Simulation summary

| formula | symmetry | system | theory | result | expt. |
|---|---|---|---|---|---|
| TaNb₂C₃ | C2/m, No. 12 | - | r²SCAN | lattice parameter a 5.476 Å; cell parameter along the b axis 9.506 Å; c-axis lattice parameter 5.474 Å | - |
| Nb2NiS4 | P-1 | - | r²SCAN | lattice parameter a 3.363 Å; cell parameter along the b axis 6.051 Å; c-axis lattice parameter 6.552 Å; crystallographic density Dx 5.358 g/cm3; ⟨dNN⟩ 2.410 Å; mean bond length at the Ni site for 6-fold coordination 2.405 Å | - |
| Ag₂SnTe₃ | Cc, No. 9 | - | r²SCAN | lattice parameter a 7.845 Å; cell parameter along the b axis 13.76 Å; c-axis lattice parameter 7.876 Å | - |
| mitrofanovite Pt₃Te₄ | - | In on the Pt site (In_Pt) (next to 6 Te), 1-in-12 replacement | r²SCAN | lattice parameter a 4.032 Å; c-axis lattice parameter 37.25 Å; mean dopant–neighbour distance over the 6 closest atoms 2.898 Å; atomic volume change ΔΩ/Ω0 1.998 % | - |
| monoclinic tungsten diphosphide | - | - | r²SCAN | lattice parameter a 8.485 Å; cell parameter along the b axis 3.189 Å; c-axis lattice parameter 7.474 Å | a = 8.49, b = 3.162, c = 7.456 Å (alpha, monoclinic OsGe2-type, single crystal, single-crystal X-ray diffraction, on the paper's own axes) |
| SiC₂N₄ | Pn3̄m, No. 224 | Co on the C site (Co_C), 1-in-16 replacement | r²SCAN | lattice parameter a 6.604 Å; mean dopant–neighbour distance over the 2 closest atoms 1.636 Å; atomic volume change ΔΩ/Ω0 -1.759 % | - |
| Co₃C₂Se₂O₁₀ | C2/m, No. 12 | Fe on the Co site (Fe_Co) (site 1 of 2), 1-in-6 replacement | r²SCAN | lattice parameter a 9.174 Å; cell parameter along the b axis 6.460 Å; c-axis lattice parameter 7.800 Å; mean dopant–neighbour distance over the 6 closest atoms 2.126 Å; atomic volume change ΔΩ/Ω0 0.362 % | - |
| Cr₇Se₈ | C2/m, No. 12 | Br on the Se site (Br_Se) (site 1 of 3), 1-in-16 replacement | PBEsol | lattice parameter a 11.68 Å; cell parameter along the b axis 7.419 Å; c-axis lattice parameter 8.317 Å; mean dopant–neighbour distance over the 6 closest atoms 2.826 Å; atomic volume change ΔΩ/Ω0 0.567 % | - |
| L12 ScIr3 | Pm-3m | Hf substituting for Sc, 1 in 8 | r²SCAN | lattice parameter a 3.922 Å; mean dopant–neighbour distance over the 12 closest atoms 2.778 Å; atomic volume change ΔΩ/Ω0 0.238 % | - |
| MgCd₂SSe₂ | Imm2, No. 44 | - | HSE06 | lattice parameter a 4.232 Å; cell parameter along the b axis 12.73 Å; c-axis lattice parameter 5.969 Å | - |
| Sn₂Si₅C₄Ge₃ | Cm, No. 8 | P on the Ge site (P_Ge) (next to 4 Si), dopant: P, 11.1% | PBEsol | lattice parameter a 11.84 Å; cell parameter along the b axis 3.402 Å; c-axis lattice parameter 10.88 Å; mean dopant–neighbour distance over the 4 closest atoms 2.309 Å; atomic volume change ΔΩ/Ω0 -0.948 % | - |
| PdSeI2 | P-1 | - | PBEsol | lattice parameter a 4.074 Å; cell parameter along the b axis 6.854 Å; c-axis lattice parameter 8.849 Å; crystallographic density Dx 6.471 g/cm3; ⟨dNN⟩ 2.552 Å; separation of the closest pair of atoms 2.439 Å | - |
| AlB2P3 | P63mc | - | r²SCAN | lattice parameter a 3.390 Å; c-axis lattice parameter 17.39 Å | - |
| rock salt zinc monoxide | - | P on the O site (P_O), 1-in-27 replacement | r²SCAN | lattice parameter a 4.306 Å; mean dopant–neighbour distance over the 6 closest atoms 2.297 Å; atomic volume change ΔΩ/Ω0 2.743 % | - |
| L21 ZrNi₂In | - | Hf on the Zr site (Hf_Zr), 1-in-8 replacement | r²SCAN | lattice parameter a 6.265 Å; mean dopant–neighbour distance over the 8 closest atoms 2.688 Å; atomic volume change ΔΩ/Ω0 -0.260 % | - |
| Mg₃Cd₃Zn₂S₈ | P4̄, No. 81 | - | r²SCAN | lattice parameter a 5.671 Å; c-axis lattice parameter 11.35 Å | - |
| Ba₃ScTi₂O₉ | P3̄m1, No. 164 | Sn on the Ti site (Sn_Ti), 1-in-4 replacement | r²SCAN | lattice parameter a 5.772 Å; c-axis lattice parameter 7.079 Å; mean dopant–neighbour distance over the 6 closest atoms 2.065 Å; atomic volume change ΔΩ/Ω0 1.784 % | - |
| CeCo₃B₂ | P6/mmm, No. 191 | Ni on the Co site (Ni_Co), 1-in-18 replacement | r²SCAN | lattice parameter a 5.022 Å; c-axis lattice parameter 2.986 Å; mean dopant–neighbour distance over the 4 closest atoms 2.091 Å; atomic volume change ΔΩ/Ω0 0.214 % | - |
| Ni₃Cu₅ | Fmmm, No. 69 | - | r²SCAN | lattice parameter a 4.991 Å; cell parameter along the b axis 7.067 Å; c-axis lattice parameter 10.01 Å; crystallographic density Dx 9.294 g/cm3; ⟨dNN⟩ 2.485 Å; mean bond length at the Ni site for 12-fold coordination 2.497 Å | - |
| NbV₂Ga₂ | P4/mbm, No. 127 | Fe on the vanadium site (Fe_V), 1-in-12 replacement | PBEsol | lattice parameter a 6.793 Å; c-axis lattice parameter 3.150 Å; mean dopant–neighbour distance over the 6 closest atoms 2.485 Å; atomic volume change ΔΩ/Ω0 -0.554 % | - |
| Ru₂PtNiAl₄ | R3̄m, No. 166 | - | r²SCAN | lattice parameter a 4.192 Å; c-axis lattice parameter 20.57 Å | - |
| In5Al | Cmmm | - | r²SCAN | lattice parameter a 5.097 Å; cell parameter along the b axis 13.30 Å; c-axis lattice parameter 4.388 Å | - |
| Sc₄CoSb | C2/c, No. 15 | - | r²SCAN | lattice parameter a 8.274 Å; cell parameter along the b axis 12.38 Å; c-axis lattice parameter 5.578 Å | - |
| Zr4Pt8S12AsSe11 | P3m1 | - | r²SCAN+D3(BJ) | lattice parameter a 7.350 Å; c-axis lattice parameter 16.06 Å | - |
| ScPt₂Si₂ | P4/nmm, No. 129 | - | r²SCAN | lattice parameter a 3.914 Å; c-axis lattice parameter 10.54 Å; crystallographic density Dx 10.11 g/cm3; ⟨dNN⟩ 2.497 Å; separation of the closest pair of atoms 2.328 Å | - |
| Ba₄SSe₃ | Pmmm, No. 47 | Br on the S site (Br_S), 1-in-4 replacement | r²SCAN | lattice parameter a 4.670 Å; cell parameter along the b axis 6.604 Å; c-axis lattice parameter 9.328 Å; mean dopant–neighbour distance over the 6 closest atoms 3.421 Å; atomic volume change ΔΩ/Ω0 0.403 % | - |
| beta-YPS | C2/m, No. 12 | Ge on the O site (Ge_O) (site 3 of 3), dopant: Ge, 14.3% | HSE06 | lattice parameter a 7.193 Å; cell parameter along the b axis 9.833 Å; c-axis lattice parameter 4.850 Å; average distance from the dopant site to its nearest neighbor 2.158 Å; atomic volume change ΔΩ/Ω0 15.23 % | - |
| TiVSi4 | C2/m | - | r²SCAN | lattice parameter a 13.21 Å; cell parameter along the b axis 3.460 Å; c-axis lattice parameter 7.086 Å | - |
| Cd8SSe2Te5 | Pmm2 | I substituting for Te (site 1 of 3), 1 in 10 | r²SCAN | lattice parameter a 4.514 Å; cell parameter along the b axis 18.30 Å; c-axis lattice parameter 6.361 Å; mean dopant–neighbour distance over the 4 closest atoms 3.069 Å; atomic volume change ΔΩ/Ω0 1.753 % | - |
| zirconium(IV) selenide | P6₃mc, No. 186 | - | HSE06+D3 | lattice parameter a 3.775 Å; c-axis lattice parameter 12.80 Å; crystallographic density Dx 5.238 g/cm3; ⟨dNN⟩ 2.683 Å; avg. interlayer spacing 6.402 Å | ZrSe2 (hexagonal, P-3m1): density 5.48 g/cm³ |
| Ba2In2O5 | Ima2 | Si substituting for In (6-fold site), 1 in 8 | r²SCAN | lattice parameter a 17.28 Å; cell parameter along the b axis 5.912 Å; c-axis lattice parameter 5.828 Å; mean dopant–neighbour distance over the 6 closest atoms 1.992 Å; atomic volume change ΔΩ/Ω0 -2.919 % | - |
| La₈As₄PSe₃ | R3̄m, No. 166 | - | r²SCAN | lattice parameter a 8.698 Å; c-axis lattice parameter 21.27 Å | - |